We ran DFT-PBE on the V2Nb4C3 (110) surface [C2/m, monoclinic] (film thickness 9.0 Å) and found that its surface energy γ is 2.99 J/m^2. When a P-on-Se substitution in NbMoS2Se2 [P-6m2, hexagonal] (site fraction 1/8) is calculated with DFT-PBE (remark: doubtful: it includes the strain energy of another functional's geometry), the energy of substitution is 1.29 eV. Measurements on LaCuSi (P63/mmc) find a = 4.265, c = 8.154 Å (diffraction). When LaCuSi [P63/mmc] is calculated with DFT-PBEsol, the lattice parameter a is 4.194 Å and the unit cell dimension c is 8.163 Å. When HfTiZrSe4Te2 [Cm] is calculated with DFT-r2SCAN (remark: doubtful: it includes the strain energy of another functional's geometry), the E_mix (ref. Hf2ZrSe4Te2 and Ti2ZrSe4Te2, both C2/m) is 4.915 meV/atom. When MoSSe [P-3m1] is calculated with SCAN (remark: doubtful: it includes the strain energy of another functional's geometry), the formation energy from the elements is -0.80 eV atom⁻¹. When Ba2PtAuAs2 [P-6m2] is calculated with PET-MAD-S 1.6 (machine-learned potential), the elastic tensor component C44 is 28.00 GPa, the Hill-averaged Poisson ratio is 0.282, the v_L (polycrystal) is 3.408 km/s, the transverse elastic wave velocity in the polycrystal is 1.877 km/s and the elastic-constant Debye temperature T_D is 208.3 K. We ran LAK on GaIn2AlO6 [R3, rhombohedral] and found that its calculated energy band gap is 2.84 eV. We ran DFT-PBEsol on the (10-10) surface of Zr2AlN [P63/mmc] (11.2 Å film) and found that its near-Fermi-level density of states (DOS, window half-width ≈ 0.2 eV) is 0.665 states/eV per atom. When the ordered W0.5Mo0.5 (010) surface [Cmmm, orthorhombic] (film thickness 9.0 Å) is calculated with DFT (LDA) (remark: doubtful), the near-Fermi-level density of states (DOS, window half-width ≈ 0.2 eV) is 0.890 states/eV per atom. When RbAuIBr2 [P-1] is calculated with DFT-PBEsol (remark: doubtful), the avg. NN distance (Br) is 2.453 Å. When Cu5Au4Zn3 [P321] is calculated with DFT-PBE, the near-Fermi-level density of states (DOS, window half-width ≈ 0.4 eV) is 0.300 states/eV per atom and the E_mix (ref. Cu3Zn and Au3Zn, both P-6m2) is -3.589 meV/atom. Measurements on SiO2 (quartz, P3121) find a mean surface energy of 0.78 J/m² (powder). When the α-quartz SiO2 (0001) surface (film thickness 5.5 Å) is calculated with DFT-PBE, the surface energy γ is 2.21 J/m^2. We ran vdW-DF-C09 on neutral interstitial Ga in GaIn5N6 [P3m1, trigonal] (36-atom cell, chemical potentials of the pure elements) (remark: doubtful: it includes the strain energy of another functional's geometry) and found that its E_f is 3.65 eV. When ordered GaAs0.75Sb0.25 [R3m, rhombohedral] is calculated with DFT-PBE, the lattice parameter a is 4.163 Å and the unit cell dimension c is 40.75 Å. We ran GFN1-xTB (tight binding) on a neutral missing S atom in TiS [P-6m2, hexagonal] (36-site supercell) (remark: doubtful: the average over energy may be far from the value at the Fermi level itself, and can even change the other way) and found that its near-Fermi-level density of states (DOS, window half-width ≈ 0.4 eV) is 2.502 states/eV per atom. When the Cd3SeS2 (100) surface [Imm2, orthorhombic] (film thickness 4.2 Å) is calculated with r²SCAN+D3(BJ), the ionization potential (IP) is 6.14 eV. We ran DFT-PBE on InCu2AlO4 [P-3m1, trigonal] and found that its formation energy from the elements is -1.48 eV atom⁻¹. We ran DFT-PBEsol on the (100) surface of TaP2 [C2/m] (11.6 Å film) and found that its work function Φ is 3.89 eV. When NaCl-type ScS is calculated with r²SCAN+rVV10, the near-Fermi-level density of states (DOS, window half-width ≈ 0.2 eV) is 0.517 states/eV per atom and the average Fermi velocity is 7.492 10⁵ m/s. We ran SevenNet-l3i5 (machine-learned potential) on ordered CdTe0.75Se0.25 [P-43m, cubic] and found that its formation energy from the elements is -0.50 eV atom⁻¹. We ran DFT-PBE on a two-dimensional structure of GaIn5Se6 (remark: doubtful) and found that its ionization potential (IP) is 5.94 eV. We ran DFT-r2SCAN on the AlNb2C MAX phase (10-10) surface (film thickness 13.5 Å) (remark: doubtful: it includes the strain energy of another functional's geometry) and found that its surface energy γ is 2.98 J/m^2. In the lab, Fe2Ti (P63/mmc) shows an ordered moment of 1.4 μB (for Fe, the largest, on the 6h site, at 4 K). We ran WC on C14 Laves phase Fe2Ti (remark: doubtful) and found that its near-Fermi-level density of states (DOS, window half-width ≈ 0.4 eV) is 1.111 states/eV per atom, its spin polarization ratio near the Fermi energy is -6.91 % and its max. atomic spin moment m_s is 1.735 μB. When a neutral missing Sb atom in AlInAsSb [R3m, rhombohedral] (biaxially strained by -1.2% in the (0001) plane (ordered-cell indices), supercell of 28 atoms) is calculated with PW91 (remark: doubtful: the moment doesn't fit the electron count, so bands are partly filled on this k-mesh), the net μ_spin per cell is 0.556 μB and the max. atomic spin moment m_s is 0.037 μB. We ran DFT-PBE on a neutral missing Te atom (site 5 of 5) in In7Te10 [R32, rhombohedral] (34-site supercell, μ_In at the In-rich limit) (remark: doubtful: it includes the strain energy of another functional's geometry) and found that its E_f is 0.88 eV. When the Sn6CuAu5 (10-10) surface [P-3m1, trigonal] (film thickness 3.7 Å) is calculated with vdW-DF-C09, the calculated energy band gap is 0.00 eV. When AlGaIn2P3Sb [Pmm2, orthorhombic] is calculated with DFT-r2SCAN, the average distance between In and its 4 nearest neighbours is 2.607 Å. We ran rev-vdW-DF2 on AlB2-type TiB2 and found that its near-Fermi-level density of states (DOS, window half-width ≈ 0.4 eV) is 0.131 states/eV per atom. In experiments on As2Se3 (P21/c), the formation enthalpy is -86.11 kJ/mol (powder, 298.15 K, fluorine combustion calorimetry). When As2Se3 [C2/m, monoclinic] is calculated with revTPSS (remark: doubtful: it includes the strain energy of another functional's geometry), the formation energy from the elements is -0.13 eV atom⁻¹. We ran DFT-PBE on TaVC2 [P4/mmm, tetragonal] and found that its near-Fermi-level density of states (DOS, window half-width ≈ 0.4 eV) is 0.513 states/eV per atom, its G_H is 207.8 GPa, its isotropic Young's modulus in the Voigt–Reuss–Hill (VRH) scheme is 509.0 GPa, its elastic tensor component C11 is 574.8 GPa, its elastic tensor component C12 is 214.9 GPa and its elastic tensor component C13 is 131.2 GPa. When ordered W0.5Mo0.5Si2 [C2/m, monoclinic] is calculated with DFT-PBEsol, the volume is 13.3 Å³/atom. When neutral Sb on the In site in InMg4Sb [R-3m, rhombohedral] (24-atom cell, chemical potentials of the pure elements) is calculated with DFT-PBE, the E_f is -0.23 eV.